Task: estimate the PBEsol result for BeHgMg$_2$S$_4$ (#160).
Answer: V/N 21.0 Å^3/atom

Q: What does PET-OMAD-S (machine-learned potential) give for HfNi$_2$Si$_2$ (#139)?
A: The V/N is 13.3 Å^3/atom.

Q: What does PBEsol give for Ga$_6$PN$_3$Sb$_2$ (#8)?
A: The V/N is 18.8 Å^3/atom.

Task: estimate the optPBE-vdW result for AlGeO$_3$ (#162).
Answer: V/N 12.1 Å^3/atom

Q: What does PET-OMAD-S (machine-learned potential) give for PtAlSn (#216)?
A: The V/N is 19.4 Å^3/atom.

Q: What does PBEsol give for rubidium lithium fluoride (RbLi2F3) (Immm)?
A: The V/N is 12.2 Å^3/atom.

Task: estimate the HSE06 result for beta-PbO$_2$ (#136).
Answer: V/N 13.8 Å^3/atom
Experimentally, it has a volume of 13.88 Å³/atom (diffraction).

Q: What does GFN1-xTB (tight binding) give for ordered GaP$_{0.75}$As$_{0.25}$ (#25)?
A: The V/N is 22.8 Å^3/atom.

Task: estimate the PET-OMat-S (machine-learned potential) result for Hf2VMoGa2 intermetallic (P-4m2).
Answer: V/N 17.2 Å^3/atom

Task: estimate the B3LYP result for K$_2$ZnGeCl$_6$ (#146).
Answer: V/N 35.6 Å^3/atom

Q: What does HISS give for ordered In$_3$Se$_{1.5}$S$_{0.5}$ (#6)?
A: The V/N is 26.5 Å^3/atom.

Task: estimate the SOGGA result for BaHfN2 (I-42d).
Answer: V/N 18.4 Å^3/atom

Q: What does SevenNet-0 (machine-learned potential) give for Ni$_5$Al$_4$Si (#123)?
A: The V/N is 11.9 Å^3/atom.

Q: What does SevenNet-l3i5 (machine-learned potential) give for AgBi$_3$O$_6$ (#10)?
A: The V/N is 15.8 Å^3/atom.

Task: estimate the SCAN result for YAlN$_2$ (#156).
Answer: V/N 14.2 Å^3/atom

Q: What does PET-OMat-S (machine-learned potential) give for TiRuAl2 (F-43m)?
A: The V/N is 14.6 Å^3/atom.

Task: estimate the HSE06 result for Ag$_{10}$InSn (#12).
Answer: V/N 18.5 Å^3/atom

Q: What does r2SCAN give for TaTiMo10 (C2/m)?
A: The V/N is 15.8 Å^3/atom.

Q: What does r2SCAN give for ThSi2-type BaGe$_2$ (#141)?
A: The V/N is 28.2 Å^3/atom.
Experiment gives it a volume of 27.93 Å³/atom (diffraction).

Q: What does PET-MAD-S 1.6 (machine-learned potential) give for MgZn$_2$CdS$_2$Se$_2$ (#6)?
A: The V/N is 23.3 Å^3/atom.

Task: estimate the PBEsol+U result for Zr$_2$Co$_2$BiSb (#115) (superlattice period 1 + 1).
Answer: V/N 18.3 Å^3/atom

Task: estimate the PET-OMat-S (machine-learned potential) result for YAu$_2$Si$_2$ (#139).
Answer: V/N 18.7 Å^3/atom

Task: estimate the HSE06 result for Mg$_3$Zn$_3$S$_4$Te$_2$ (#156).
Answer: V/N 24.4 Å^3/atom

Task: estimate the LDA result for ordered Zn$_{0.25}$Hg$_{0.75}$Te (#38).
Answer: V/N 34.0 Å^3/atom

Task: estimate the PBEsol result for SrBaSSe (R3m).
Answer: V/N 30.7 Å^3/atom

Q: What does BLYP give for Mg$_5$PdAl (#123)?
A: The V/N is 21.4 Å^3/atom.

Q: What does BEEF-vdW give for Ta$_2$Mo (#164)?
A: The V/N is 17.4 Å^3/atom.

Task: estimate the r2SCAN result for Sr$_2$Ag$_2$PAs (#187) (at p = 1 GPa).
Answer: V/N 23.7 Å^3/atom

Q: What does rVV10 give for Mo$_2$TiS$_3$Se$_3$ (#146)?
A: The V/N is 20.0 Å^3/atom.

Q: What does LDA give for TaAuCuZn (F-43m)?
A: The V/N is 14.6 Å^3/atom.

Q: What does PBEsol give for PbSi5 (C2/m)?
A: The V/N is 22.7 Å^3/atom.

Q: What does LDA give for LiHfPtAl (#216)?
A: The V/N is 14.8 Å^3/atom.